Calculated properties

formula  space group  system  method  mean atomic volume [Å3/atom]  experiment
Zr4AuC2As  P-6m2  -  DFT (PBEsol)  16  -
FeCoPd6  P4/mmm  -2.25% biaxial strain in the (001) plane  EAM (force field)  14  -
Sc3S4  I-43d, #220  -  MACE-MPA-0 (machine-learned potential)  18  -
Ni3Cu6Sn2Bi  P3m1, #156  -  SevenNet-l3i5 (machine-learned potential)  15  -
Ta3Sn  Pm-3n, #223  uniaxial strain ε = +3% along [111]  DFT (PBEsol)  18  unstrained Ta3Sn (Pm-3n): volume 18.36 Å³/atom (diffraction)
MgHgTe2  Amm2, #38  -  r2SCAN meta-GGA  35  -
CdHgZn2S4  I-42m, #121  uniaxial strain ε = -2% along [001]  Stillinger-Weber (force field)  22  -
Si  I4/mmm, #139  -  HSE06 hybrid DFT  14  Si (Fd-3m): volume 20.02 Å³/atom (diffraction)